With r²SCAN, we obtain for the (201) face of Cd2Si3Se8 [P-4, No. 81] (remark: perhaps lowered by a distortion) a surface energy of 0.4 J/m².
Calculations on Pb3Zr2TiO12 [Pc, No. 7] with r2SCAN+rVV10 yield a volume of 13 Å³ per atom.
Calculations on Tl23Cu8MoBr48 [P-1, No. 2] with r2SCAN+U+rVV10 yield a density of 6.51 g/cm³ and an energy above competing phases of 16 meV/atom.
Calculations on KV2O5 [P2_1/c, No. 14] with r²SCAN yield a formation energy of -2.6 eV per atom.
Calculations on In2(CN2)3 [P6_322, No. 182] with HSE06 yield a calculated band gap of 3.3 eV.
Calculations on the (001) face of NaNi2Si2 [I4/mmm, No. 139] (NM calculation) with r²SCAN yield a work function of 2.4 eV.
With r2SCANh, we obtain for ErB3C3 [P-62m, No. 189] a volume of 11 Å³ per atom.
With r2SCAN+rVV10, we obtain for LiAgMg2Pd(PO4)2(SO4) [C2/c, No. 15] a formation energy of -2.1 eV per atom.
With r2SCAN+rVV10, we obtain for Al13O9 [Pmc21] a bulk modulus of 74 GPa.
With r²SCAN, we obtain for CoNi2OsRhPt4 [I4mm, No. 107] (remark: the magnetic order is undecided) a largest atomic moment of 2.22 μB, a magnetisation of 0.00 T, a size of the spin polarisation at Fermi level of 0.00 % and a lead of parallel spins over the best other order of -1 meV per magnetic atom.
With r2SCAN+rVV10, we obtain for Bi12Se19 [C2/m, No. 12] a formation energy of -0.4 eV per atom.
With HSE06, we obtain for Sr2TaN3 [C2/c] a calculated band gap of 3.5 eV.
Calculations on W3MoAl8 [C222, No. 21] with r²SCAN yield a density of 7.88 g/cm³, an energy above competing phases of 136 meV/atom, a cohesive energy of 4.96 eV/atom and a states at Fermi level of 0.41 per eV per atom.
Calculations on iron diboride [Cmcm, No. 63] with r²SCAN yield a formation energy of -0.1 eV per atom.
With r²SCAN, we obtain for Sc2TlB3 [P-6m2, No. 187] a formation energy of -0.7 eV per atom.
With r²SCAN, we obtain for Ti15O14N7 [P-3, No. 147] a density of 4.52 g/cm³, an energy above competing phases of 82 meV/atom, a cohesive energy of 6.66 eV/atom and a states at Fermi level of 0.27 per eV per atom.
Calculations on Cu9O4 [R-3m, No. 166] with r²SCAN yield a shear modulus of 10 GPa and a Young's modulus of 29 GPa.
Calculations on the (20-1) face of Er3CoI3 [P2_1/m, No. 11] (NM calculation) with r2SCAN+rVV10 yield a work function of 3.7 eV.
Calculations on the (110) face of aluminum fluoride [Pm-3m, No. 221] with r²SCAN yield an ionization energy of 10.7 eV.
With r2SCAN+rVV10, we obtain for the (10-14) face of beryllium chloride [R3m, No. 160] (remark: may be polar) a surface energy of 0.2 J/m².
With r²SCAN, we obtain for Ra2ZnTeO6 [P-3m1, No. 164] a volume of 15 Å³ per atom.
With r²SCAN, we obtain for the (20-1) face of Pt6Al3Ge2Si [P2_1, No. 4] a surface energy of 1.5 J/m².
Calculations on Sn2GeO6 [P321, No. 150] with the study of doping limits (r2SCAN, against HSE06's band edges) yield a n-type doping limit below the conduction-band bottom of -2.04 eV and a p-type doping limit above the valence-band top of 1.40 eV.
With a hybrid's calculation of manganese's light (HSE06 ΔSCF on r2SCAN+U's structure, scaled to measurement), we obtain for Ca2YMg2Ge2O8(AsO4) [I4_1/acd, No. 142] an energy of Mn²⁺'s emission of 2.12 eV.
Calculations on Ca2MgMoO6 [P-1, No. 2] with r²SCAN yield a magnetic moment of 0.0 μB per atom.
Calculations on NaZr2N3 [Immm, No. 71] with r²SCAN yield a magnetic moment of 0.0 μB per atom.
Calculations on the (0001) face of MgHfSe3 [R-3, No. 148] with r2SCAN+rVV10 yield an ionization energy of 6.4 eV.
Calculations on the (100) face of lithium nickel vanadate [P4_122, No. 91] (slab: large) with the study of adsorption in HSE06 (starting from r2SCAN+rVV10's structures) yield an adsorption energy of N2 by HSE06 of -0.07 eV.
With r²SCAN, we obtain for the (001) face of LiHf2Ti4C3S6 [C2/m, No. 12] a surface energy of 0.2 J/m².
Calculations on the (10-11) face of Na3Ge5SbO14 [P321, No. 150] with r²SCAN yield a surface energy of 1.0 J/m².
With r²SCAN, we obtain for Zr4Co7Sn4 [R3m, No. 160] (remark: the magnetic order is undecided) a magnetic moment of 0.0 μB per atom.
Calculations on CeTaNb2C4 [R-3m, No. 166] with r²SCAN yield a density of 9.33 g/cm³, an energy above competing phases of 34 meV/atom, a cohesive energy of 7.48 eV/atom and a states at Fermi level of 0.39 per eV per atom.